Computed values

1. Heusler SnCo2Mn, biaxially strained by -3% in the (001) plane: LDA volume 12.3 Å³/atom; vs experiment: unstrained SnCo2Mn (Fm-3m): volume 13.57 Å³/atom (diffraction)